Cr2 O4 Zn1 in Fd-3m | revPBE+D3 | unit cell dimension a: 8.340 angstrom; vs experiment: a = 8.327 Å (spinel, X-ray diffraction)
C1 Cs2 O3 in P21/c | PBE | unit cell dimension a: 6.258 angstrom | cell parameter along the b axis: 10.595 angstrom | unit-cell edge length c: 8.265 angstrom | ∠(a, c): 93.40 deg
Ge1 In2 Li2 Se6 in Cc | r2SCANh | unit cell dimension a: 12.840 angstrom | cell parameter along the b axis: 7.525 angstrom | unit-cell edge length c: 12.765 angstrom | ∠(a, c): 109.72 deg; vs experiment: a = 12.723, b = 7.453, c = 12.67 Å (single crystal, 296 K, single-crystal diffraction, on the paper's own axes)
B2 TmZn | AM05 | unit cell dimension a: 3.465 angstrom; vs experiment: a = 3.514 Å (diffraction)
O4 Tb1 V1 in I41/amd | r2SCAN+rVV10 | unit cell dimension a: 7.130 angstrom | unit-cell edge length c: 6.281 angstrom; vs experiment: a = 7.15, c = 6.31 Å (diffraction)
C15 GdFe2 in Fd-3m | r2SCAN0 | unit cell dimension a: 7.606 angstrom; vs experiment: a = 7.4 Å (C15 Laves (MgCu2 type))
Na5Al3F14 in P4/mnc | r2SCAN0 | unit cell dimension a: 6.920 angstrom | unit-cell edge length c: 10.318 angstrom; vs experiment: a = 7.01, c = 10.41 Å (chiolite)
MoPt in Pmma | revTPSS | unit cell dimension a: 4.462 angstrom | cell parameter along the b axis: 2.721 angstrom | unit-cell edge length c: 4.915 angstrom; vs experiment: a = 4.475, b = 2.729, c = 4.914 Å (on the paper's own axes)
Fe3Al2Si4 in Cmcm | RPBE | unit cell dimension a: 3.676 angstrom | cell parameter along the b axis: 12.293 angstrom | unit-cell edge length c: 10.139 angstrom; vs experiment: a = 3.669, b = 12.385, c = 10.147 Å (293 K, diffraction, on the paper's own axes)
Ce1 O4 V1 in I41/amd | BEEF-vdW | unit cell dimension a: 7.470 angstrom | unit-cell edge length c: 6.558 angstrom; vs experiment: a = 7.399, c = 6.496 Å (300 K, powder XRD)
russellite Bi2WO6 | optB88-vdW | unit cell dimension a: 5.495 angstrom | cell parameter along the b axis: 16.618 angstrom | unit-cell edge length c: 5.492 angstrom; vs experiment: a = 5.42 Å (russellite, on the paper's own axes)
phenacite-type Li2WO4 | r2SCAN | unit cell dimension a: 14.336 angstrom | unit-cell edge length c: 9.553 angstrom; vs experiment: a = 14.361, c = 9.602 Å (diffraction)
alpha-NiS | r2SCAN | unit cell dimension a: 3.469 angstrom | unit-cell edge length c: 5.401 angstrom; vs experiment: a = 3.439, c = 5.351 Å (α, NiAs type, 298 K)
Ga1 Te2 Tl1 in I4/mcm | r2SCAN+D4 | unit cell dimension a: 8.509 angstrom | unit-cell edge length c: 6.850 angstrom; vs experiment: a = 8.43, c = 6.858 Å (TlSe type, 298 K, X-ray powder diffraction)
BaSi2O5 in Pnma | BLYP | unit cell dimension a: 13.825 angstrom | cell parameter along the b axis: 7.851 angstrom | unit-cell edge length c: 4.763 angstrom; vs experiment: a = 13.512, b = 7.69, c = 4.634 Å (diffraction, on the paper's own axes)
Co2FeSi in Fm-3m | MS2 | unit cell dimension a: 5.592 angstrom; vs experiment: a = 5.64 Å (298 K)